Computed values

- orthorhombic ordered ZnS0.75Te0.25 in Amm2, orthorhombic: LDA average volume per atom 21 Å³ per atom
- Cr3Si-type AlNb3: r2SCAN average volume per atom 17 Å³ per atom
- In2GaAl2As5 in R3m: PET-OMAD-S+D3(BJ) (machine-learned potential) average volume per atom 24 Å³ per atom
- orthorhombic MgCl2 in Pmma, orthorhombic: rev-vdW-DF2 average volume per atom 23 Å³ per atom; vs expt.: MgCl2 (P-3m1): volume = 22.68 Å³/atom (diffraction)